DFT results

Crystal  Space group  Case  Functional  Remark  Result  experimental value
Zr4B2SbS  P-6m2  -  SevenNet-l3i5 (machine-learned potential)  -  G$_{Hill}$ 61.43 GPa; Hill Young's modulus E$_{H}$ 159.4 GPa; elastic stiffness constant C$_{11}$ 191.3 GPa; elastic stiffness constant C$_{12}$ 91.23 GPa; elastic stiffness constant C$_{13}$ 98.99 GPa; elastic stiffness constant C$_{33}$ 223.7 GPa  -
AgGaS$_{2}$  R$\bar{3}$m  -  PET-OMat-S (machine-learned potential)  -  E$_{f}$ -0.3 eV/atom  AgGaS2 (I-42d): formation enthalpy -302.8 kJ/mol (298 K, EMF)
CaAl$_{2}$Te$_{4}$  P$\bar{4}$2m  -  GGA-PBEsol  without LO-TO splitting  highest Γ-point phonon frequency 357 cm⁻¹  -
Ba$_{2}$CuAg$_{3}$O$_{4}$  C2/m  +2.4% biaxial strain in the (001) plane  r²SCAN  -  largest Ba–ligand distance in the first coordination shell 3.040 Å; out-of-plane strain normal to (001) -2.373 %  -
SrLaGaO$_{4}$  I4mm  -  evGW0@r2SCAN  -  computed lowest direct band-gap energy E$_{dir}$ 5.702 eV  -
WNbS$_{4}$  P$\bar{6}$m2  -  rev-vdW-DF2  -  electronic density of states near the Fermi level (within about 0.2 eV) 0.455 states/eV per atom  -
YRuIr  Imma  -2.4% biaxial strain in the (001) plane  GGA-PBEsol  doubtful: the average over energy may be far from the value at the Fermi level itself, and can even change the other way  electronic density of states near the Fermi level (within about 0.2 eV) 0.937 states/eV per atom  -
Ta$_{5}$VAg$_{2}$  P$\bar{4}$m2  -  GGA-PBEsol  -  mean atomic volume 17 Å³/atom  -
Nb3Mo5  Imm2  -  GGA-PBEsol  -  Debye temperature derived from elastic moduli 428.3 K  -
NbAg$_{3}$  Pm$\bar{3}$m  -  r²SCAN  -  E$_{f}$ 0.6 eV/atom  -
Pd$_{2}$Pt$_{6}$In  Imm2  -  r²SCAN  -  lattice parameter a 3.933 Å; lattice parameter b 8.432 Å; length of lattice vector c 8.443 Å; mass density 17.77 g/cm³; mean NN distance 2.785 Å; min. In–1NN distance 2.787 Å  -
Ta$_{3}$W$_{4}$  R3m  -  GGA-PBEsol  -  electronic density of states near the Fermi level (within about 0.2 eV) 0.562 states/eV per atom  -
ScOI  C2/m  -3% biaxial strain in the (100) plane  r2SCAN+D3(BJ)  -  mean atomic volume 21 Å³/atom  -
Sr$_{2}$Rh$_{4}$NiBi$_{3}$  P$\bar{4}$m2  -  mBEEF  -  electronic density of states near the Fermi level (within about 0.2 eV) 0.586 states/eV per atom; degree of spin polarisation around E$_{F}$ -23.41 %; max. atomic spin moment m$_{s}$ 1.034 μ_B  -
Lu$_{3}$GeS$_{2}$  C2/c  -  r²SCAN  -  computed band-gap energy 0.0 eV  -
YTaN$_{2}$O  P3$_{2}$21  -  DD-r2SCANH  -  computed band-gap energy 2.9 eV  YTaN2O (alloy, Pnma): band gap 2.1 eV (diffuse reflectance)